First-principles data

When Ba3SrNb2O9 (P63/mmc) is measured, the volume is 16.33 Å³/atom (diffraction). With SevenNet-0 (machine-learned potential), we obtain for Ba3SrNb2O9 (P-3m1) a volume per atom of 16.4 Å³ per atom.
Experiment gives unstrained PtV (P4/mmm) a volume of 14.08 Å³/atom (diffraction). With r2SCAN+SOC, we obtain for B19 PtV (under uniaxial strain of -0.8% in the [010] direction) a volume per atom of 13.9 Å³ per atom.
With SevenNet-l3i5 (machine-learned potential), we obtain for Ni3Ru3W2MoNb3 (P-1) (remark: doubtful: it relaxed to a cell whose proportions differ from the given one's by over 8%) a volume per atom of 14.9 Å³ per atom.
With r2SCAN, we obtain for Zn6TaSc2 (P6/mmm) a volume per atom of 16.2 Å³ per atom.
With HISS, we obtain for In4HgAs4Se (R3m) a volume per atom of 28.1 Å³ per atom.
With PBEsol, we obtain for Fe3SnGe2 (P6/mmm) a volume per atom of 14.6 Å³ per atom.
With PBEsol, we obtain for ordered GeS0.2Se0.4Te0.4 (R3m) a volume per atom of 23.0 Å³ per atom.
With PET-OMat-S (machine-learned potential), we obtain for SnNi4Y (Cmmm) a volume per atom of 15.2 Å³ per atom.
With r2SCAN+D3(BJ), we obtain for AlInSe2Te (Cm) (ε_biax = +1.6% in the (001) plane) a volume per atom of 26.6 Å³ per atom.
With LAK, we obtain for Ga2AgLiS4 (I-42m) a volume per atom of 21.4 Å³ per atom.
With r2SCAN, we obtain for Al2Te5 (I4/m) a volume per atom of 33.2 Å³ per atom.
Calculations on ZrSnNa2Te4 (P2/m) with HSE06 yield a volume per atom of 30.7 Å³ per atom.
When Co (P63/mmc) is measured, the volume is 11.08 Å³/atom (diffraction). With HSEsol, we obtain for hcp Co (P63/mmc) a volume per atom of 10.5 Å³ per atom.
Calculations on ordered Mg0.25Zn0.25Hg0.5O (P-1) with HSE06 yield a volume per atom of 13.3 Å³ per atom.
Experiment gives GaAs (F-43m) a volume of 22.59 Å³/atom (diffraction). Calculations on wurtzite gallium arsenide with SCAN+rVV10 yield a volume per atom of 22.5 Å³ per atom.
Calculations on ordered Hg0.25Zn0.75Se0.5Te0.5 (Cm) with PET-OMAD-S (machine-learned potential) yield a volume per atom of 26.7 Å³ per atom.
As measured, ZnS (R3m) has a volume of 19.85 Å³/atom (15-layer polytype, diffraction). With MACE-MPA-0 (machine-learned potential), we obtain for 15R-ZnS (R3m) a volume per atom of 20.3 Å³ per atom.
Calculations on Al2ZnNiIr2Ti3 (Amm2) with PBEsol yield a volume per atom of 14.4 Å³ per atom.
Calculations on Mg6Ga3Si2Ge (C2) (-2.4% biaxial strain in the (001) plane) with r2SCAN yield a volume per atom of 18.8 Å³ per atom.
Calculations on ordered Cd0.25Zn0.75Se (P-4m2) with CHGNet 0.3.0 (machine-learned potential) yield a volume per atom of 25.1 Å³ per atom.
With r2SCAN, we obtain for La3FeIn (P4mm) a volume per atom of 29.2 Å³ per atom.
Calculations on ordered Cd0.25Zn0.75S0.5Te0.5 (Pm) with HSE06 yield a volume per atom of 25.7 Å³ per atom.
With PET-MAD-S 1.6 (machine-learned potential), we obtain for SnSi11 (P3m1) a volume per atom of 21.3 Å³ per atom.
Calculations on K2CsAt3 (P-3m1) with optB88-vdW yield a volume per atom of 51.6 Å³ per atom.